First-principles data

According to DFT (PBEsol), tetragonal Ti2HfCN2 (space group I4mm, #107) (ε_biax = +1.2% in the (001) plane) has a volume of 10.5 Å³ per atom.
At the DFT (PBE) level, hexagonal Rh (rhodium metal) (space group P63/mmc, #194) shows a volume of 14.1 Å³ per atom. When Rh (Fm-3m) is measured, the volume is 13.75 Å³/atom (diffraction).
According to MACE-MPA-0 (machine-learned potential), tetragonal InAgO (space group P4/mmm, #123) has a volume of 17.3 Å³ per atom.
According to rVV10, monoclinic Li5TaO5 (space group C2/m, #12) (uniaxial [100] strain of +0.75%) has a volume of 10.0 Å³ per atom.
At the r2SCAN meta-GGA level, vacancy-ordered double perovskite potassium hexachlorostannate (space group Fm-3m, #225) (uniaxial [111] strain of -1%) shows a volume of 27.6 Å³ per atom. When unstrained K2SnCl6 (Fm-3m) is measured, the volume is 27.45 Å³/atom (diffraction).
At the vdW-DF2 level, tetragonal BeTe3 (space group P-421m, #113) shows a volume of 34.9 Å³ per atom.
According to DFT (PBE), BAlAsSb (space group Pm) has a volume of 21.3 Å³ per atom.
According to PBE+U, tetragonal Ba2IrMnO6 (space group I4/mmm, #139) has a volume of 14.1 Å³ per atom.
At the rev-vdW-DF2 level, orthorhombic AlBN2 (space group Pmmn, #59) shows a volume of 9.5 Å³ per atom.
According to PET-OMAD-S+D3(BJ) (machine-learned potential), wurtzite cadmium selenide has a volume of 27.3 Å³ per atom. As measured, CdSe (P63mc) has a volume of 28.05 Å³/atom (diffraction).
According to PBE+D3, trigonal ordered Mg0.5Zn0.5O (space group P3m1, #156) (ε_biax = +1.5% in the (0001) plane) has a volume of 12.2 Å³ per atom.
At the rSCAN level, simple cubic bismuth shows a volume of 34.8 Å³ per atom. In experiments on Bi (R-3m), the volume is 35.39 Å³/atom (diffraction).
At the DFT-LDA level, RuPdZn2 (space group Pmm2) (+0.5% biaxial strain in the (010) plane) shows a volume of 13.4 Å³ per atom.
According to AM05, MgZn4S3Se2 (space group R3m) (+2.4% uniaxial strain along [1-100]) has a volume of 22.1 Å³ per atom.
At the r2SCAN meta-GGA level, monoclinic LaYO3 (lanthanum yttrium oxide) (space group C2/m, #12) shows a volume of 15.0 Å³ per atom.
According to DFT (PBEsol), HfTa2W2C5 (space group Imm2) (-1.2% uniaxial strain along [010]) has a volume of 10.8 Å³ per atom.
According to DFT (PBEsol), hexagonal LiAlPI (space group P63mc, #186) (ε_biax = -1% in the (0001) plane) has a volume of 25.4 Å³ per atom.
At the r2SCAN+D3(BJ)-ATM level, TiSn2S3Se3 (space group P3m1) shows a volume of 23.6 Å³ per atom.
According to DFT (PBEsol), monoclinic Sn3Ge4SeTe6 (space group Cm, #8) has a volume of 27.6 Å³ per atom.
At the DFT (PBE) level, trigonal Zr2Nb4C3N3 (space group P3m1, #156) shows a volume of 11.4 Å³ per atom.
According to r2SCAN meta-GGA, rocksalt lanthanum monosulfide has a volume of 25.5 Å³ per atom. Experiment gives it a volume of 25.08 Å³/atom (diffraction).
According to DFT (PBE), monoclinic Fe4Co2PtNi (space group C2/m, #12) (ε_biax = -2% in the (001) plane) has a volume of 11.7 Å³ per atom.
According to r2SCAN+D3(BJ), hexagonal NbMo2TaS8 (space group P-6m2, #187) has a volume of 18.6 Å³ per atom.
According to optB86b-vdW, 2H-silicon carbide has a volume of 10.5 Å³ per atom. Experiment gives it a volume of 10.34 Å³/atom (diffraction).